Simulation summary

We ran r2SCAN on Y3NbO7 (space group Pnma) and found that its static k value is 25.
We ran DD-r2SCANH on RbTiPO5 (space group Pna21) (at 10 GPa) and found that its calculated direct band gap is 6.147 eV. As measured, RbTiPO5 (Pna21) at ambient pressure has an optical gap of 3.22 eV (along c, polarized transmission).
When Co<sub>2</sub>CuAl<sub>4</sub> (space group C2/m) is calculated with r2SCAN, the D<sub>calc</sub> is 5.089 g/cc, the mean nearest-neighbour distance is 2.436 Å, the a is 10.31 Å, the b-axis lattice constant is 2.752 Å, the c lattice constant is 6.655 Å and the lattice parameter β (conventional cell) is 91.92 degrees.
When Mo<sub>5</sub>Ge<sub>3</sub> (space group I4/mcm) is calculated with r2SCAN, the volume is 15 Å³ per atom.